DFT results

- Cs2Se6O12(SeO4) (P3): HSE06 theoretical E_g^dir 5.12 eV, theoretical E_gap with SO coupling 5.10 eV
- YNb3O6 (Cm, monoclinic): r²SCAN crystal density 5.85 g/cm3, ΔE vs. competing phases 215 meV per atom, atomization energy per atom 6.82 eV per atom
- BeCP2 (I-42d, tetragonal): r2SCAN+rVV10 shear modulus of elasticity 124 GPa, tensile modulus 288 GPa
- Hf2MnCo5B2 (P4/mbm, tetragonal): PBEsol mean current spin polarization ⟨P⟩ (e-ph scattering only) 51 %, maximum spin polarization of the phonon-limited current over all directions 82 %, magnitude of the mean spin polarization P of the phonon-limited conductivity 51 %, minimum eigenvalue of the electron-phonon resistivity tensor ρ_e-ph at 300 K 8.78 μΩ·cm
- ZrNi2BeBC (I4mm, tetragonal): r²SCAN shear modulus of elasticity 74 GPa, tensile modulus 196 GPa
- MgBe4Se5 (I-4, tetragonal): HSE06 theoretical bandgap 3.65 eV
- boron arsenide (P63mc, hexagonal), (11-24) surface plane: r²SCAN (remark: may be polar) γ_surf 1.64 J/m2
- W7GeSi4 (P4/nmm, tetragonal): r²SCAN shear modulus of elasticity 161 GPa, tensile modulus 400 GPa
- InAl4Bi2Sb3 (R3m, rhombohedral), (11-20) surface plane: r2SCAN+rVV10 valence band maximum below the vacuum level 4.79 eV
- LiYVWO6 (R3): r2SCAN+U shear modulus of elasticity 69 GPa, tensile modulus 174 GPa
- NaLi7Mg4Cd4Bi8 (Cm): HSE06 (remark: without spin-orbit coupling) theoretical bandgap 0.19 eV
- ZrAl3C3 (P63/mmc, hexagonal): PBEsol average volume per atom 11.6 Å³/atom
- LiMgZnPS (P3m1, trigonal): PBEsol crystal density 3.23 g/cm3, ΔE vs. competing phases 61 meV per atom
- InMo3Te3 (P63/m, hexagonal): r2SCAN+rVV10 shear modulus of elasticity 25 GPa, tensile modulus 63 GPa
- Mg4RhPd (I422), spin-orbit: if heavy: r²SCAN line resistivity at 8 nm linewidth and 300 K (square cross-section, r2SCAN with any spin-orbit coupling correction) 19.9 μΩ·cm
- HgGa2SiP4 (I-4, tetragonal): HSE06 average volume per atom 20.8 Å³/atom
- MgAl2SiN4 (I-42m, tetragonal): r²SCAN r2SCAN high-frequency relative permittivity 4.22
- TaAu2 (I4/mmm, tetragonal): r2SCAN+rVV10, from the Fermi surface mean free-carrier plasma frequency ω_pl 4.36 eV
- SrAlSi5 (Pnma, orthorhombic): r²SCAN E_f -0.14 eV per atom
- ZrSnO4 (Cmmm, orthorhombic), temperature: 300: Boltzmann equation in PET-MAD, on a structure that the potential relaxed and DFT didn't average lattice thermal conductivity at 300 K from the Boltzmann transport equation with a machine-learned potential 28.96 W/(m·K), lattice thermal conductivity (LTC) along the highest-LTC direction, MLFF-based BTE, 300 K 38.08 W/(m·K), LTC in the most thermally resistive direction at 300 K from the phonon Boltzmann equation with MLIP force constants 23.31 W/(m·K), MLIP-based Boltzmann-transport lattice thermal conductivity anisotropy (highest/lowest direction) at 300 K 1.63, average isotopically pure lattice thermal conductivity at 300 K (BTE, machine-learning potential) 29.81 W/(m·K), avg. phonon linewidth/frequency (300 K, BTE, ML potential) 1.25 %
- YHfONS (P3m1), temperature: 300: Boltzmann equation in PET-MAD, on a structure that the potential relaxed and DFT didn't relative weight of the Wigner coherence term in κ_lat at 300 K (BTE with an ML interatomic potential) 0.70 %, relative contribution of four-phonon processes to the scattering of heat-carrying modes at 300 K, from the Boltzmann transport equation with a machine-learned potential 3.6 %, mean free path above which phonons carry half of the heat at 300 K (Boltzmann transport, machine-learned potential) 34.9 nm, phonon thermal conductivity along a at 300 K from the BTE with MLIP force constants 14.47 W/(m·K), MLIP-based phonon thermal conductivity in the b direction at 300 K from Boltzmann transport theory 14.47 W/(m·K), κ_ph ∥ c (300 K, BTE, ML potential) 7.54 W/(m·K)
- Cu3Cd6In3Sn2S14 (P1, triclinic): r2SCAN+rVV10, at 0 K, by one route P_s 38.1 μC/cm2
- bismuth pyrotitanate (Ima2, orthorhombic): r2SCANh ion-clamped dielectric constant 5.87, min. optical phonon freq. (Γ point) 40 1/cm, frequency of the highest optical mode at the Γ point (LO–TO splitting included) 795 1/cm
- Ag2HgSnS4 (I-42m, tetragonal): r2SCAN+rVV10 magnetic moment per atom 0.00 μ_B/atom
- 2H epsilon-gallium selenide: optB86b-vdW average volume per atom 24.9 Å³/atom; vs expt.: volume 24.14 Å³/atom (diffraction)
- MgGe3Se4 (R3, rhombohedral): B3LYP E_f -0.48 eV per atom
- LiCa2Ni3H9 (P-3m1, trigonal): PBEsol average volume per atom 7.9 Å³/atom
- VS (P63/mmc): time-dependent r2SCAN energy loss at the strongest EEL peak by time-dependent density functional theory 22.4 eV
- HfO(SeO3) (C2/c, monoclinic): r2SCAN+D4 crystal density 5.91 g/cm3, ΔE vs. competing phases 28 meV per atom
- TiSeS (P3m1): r2SCAN+rVV10 magnetic moment per atom 0.00 μ_B/atom
- Fe4CoNi (P3m1, trigonal): r²SCAN maximum local moment m_max 3.06 μB, magnetic polarization J 2.39 T, abs(P(E_F)) 62 %, energy by which FM order is favored over the best competing order 128 meV per magnetic atom
- MnRuSn (F-43m, cubic), (2 1 0) surface plane: r²SCAN electron work function 4.21 eV